DFT results

PET-MAD-S 1.6 (machine-learned potential) predicts that GaAl2P3 [P3m1] has a C44 of 42.11 GPa, a Poisson's ratio νH in the Hill approximation of 0.250, a hardness (Vickers, empirical estimate) of 7.230 GPa, a vL (polycrystal) of 6.996 km s⁻¹, a shear sound speed (polycrystalline) of 4.039 km s⁻¹ and a Debye temperature from elastic constants of 488.4 K. In the lab, Al2O3 (R-3c) shows a bulk modulus of 254 GPa. rigid-ion Morse (force field) gives α-Al2O3 [No. 167] an incompressibility of 275 GPa. LAK gives ZrNb5N6 [R32] (+4.5% biaxial strain in the (10-10) plane) (remark: doubtful: the average over energy may be far from the value at the Fermi level itself, and can even change the other way) a near-Fermi-level density of states (DOS, window half-width ≈ 0.4 eV) of 0.271 states/eV per atom. GGA-PBE predicts that Cl6CsLi4Rb [No. 12] (-0.5% (001) biaxial strain) has a d_max from Rb to its first coordination shell of 4.414 Å and a strain perpendicular to the (001) plane of 0.225 %. r²SCAN+rVV10 predicts that ordered AlSe0.5S0.5 [No. 156] (4.5 GPa) has a volume per atom of 21.1 Å3/atom. CHGNet 0.3.0 (machine-learned potential) gives NbO8Ti3 [No. 21] a volume per atom of 12.2 Å3/atom. GGA-PBEsol gives In2GaAlO6 [P-6m2] (+2.4% uniaxial strain along [0001]) an E_strain of 4.100 meV/atom and an applied uniaxial stress (σ > 0 for tension) of 5.125 GPa. GGA-PBE gives AgNaTe [No. 129] (remark: without LO-TO splitting) a highest optical phonon frequency at Γ of 133 1/cm. GGA-PBE gives ordered AlSb0.5P0.5 [No. 115] a density of 3.407 g/cm3, an average nearest-neighbor distance ⟨dNN⟩ of 2.494 Å, a unit-cell parameter a of 4.140 Å, a c-axis lattice parameter of 5.879 Å and an average P-site bond length (4 nearest neighbors) of 2.445 Å. In the lab, RuGe0.5Si0.5 (alloy, P213) shows a band gap of 0.2 eV (electrical transport). GW (G0W0 from PBE) gives ordered RuGe0.5Si0.5 [No. 4] (remark: doubtful: the k-points may have missed a band edge, or a crossing of bands) a theoretical minimum direct band gap of 0.448 eV. PET-MAD-S 1.6 (machine-learned potential) predicts that CuO [No. 131] (uniaxial strain ∥ [110]: +1%) has a minimum optical phonon frequency ω_min at the Γ point (imaginary modes negative) of 169.8 1/cm. GGA-PBE predicts that OsTeTi [No. 216] has a volume per atom of 19.6 Å3/atom. GGA-PBEsol predicts that a sheet of NbSSe (remark: doubtful: it includes the strain energy of another functional's geometry) has a formation energy of -0.99 eV/atom. r²SCAN predicts that LaCuCoGe2 [I-4m2] has a magnetic moment per atom of 0.34 μ_B/atom. GGA-PBE predicts that Co4Dy11Ge5Sn [No. 8] has a volume per atom of 22.9 Å3/atom. PBE+D3(BJ) gives AuBa2Br8Ga [No. 99] (remark: doubtful) a near-Fermi-level density of states (DOS, window half-width ≈ 0.4 eV) of 0.160 states/eV per atom. r²SCAN+rVV10 predicts that Ge2PbSi [No. 156] (uniaxial strain ∥ [0001]: -2.25%) has a near-Fermi-level density of states (DOS, window half-width ≈ 0.2 eV) of 0.090 states/eV per atom. Stillinger-Weber (force field) predicts that ordered CdSe0.25Te0.75 [No. 25] (-3% (100) biaxial strain) has an E_strain of 15.10 meV/atom and a half-trace of the in-plane stress tensor (compression negative) of -2.535 GPa. r²SCAN gives Bi2FeAlO6 [R-3] (-2% biaxial strain in the (0001) plane) a max. atomic spin moment ms of 4.112 Bohr magnetons. GGA-PBE predicts that O5Sb2Si [No. 36] has a theoretical band gap of 2.60 eV. As measured, unstrained BiTe (P-3m1) has a volume of 33.94 Å³/atom (diffraction). PBE+D3(BJ) predicts that BiTe [No. 164] (-0.8% (0001) biaxial strain) has a volume per atom of 33.4 Å3/atom. GGA-PBEsol gives CoNi2Si6 [No. 71] (uniaxial strain ∥ [100]: +1.5%) a d_max from Co to its first coordination shell of 2.317 Å and a mean transverse normal strain of -0.411 %. GGA-PBEsol gives Ni7Si4 [No. 187] (+0.5% (0001) biaxial strain) a near-Fermi-level density of states (DOS, window half-width ≈ 0.4 eV) of 0.484 states/eV per atom, an E_strain of 0.732 meV/atom and a half-trace of the in-plane stress tensor (compression negative) of 2.362 GPa. GGA-PBEsol gives HfSi [No. 65] (in the TiSi lattice) (remark: doubtful) a near-Fermi-level density of states (DOS, window half-width ≈ 0.2 eV) of 0.324 states/eV per atom.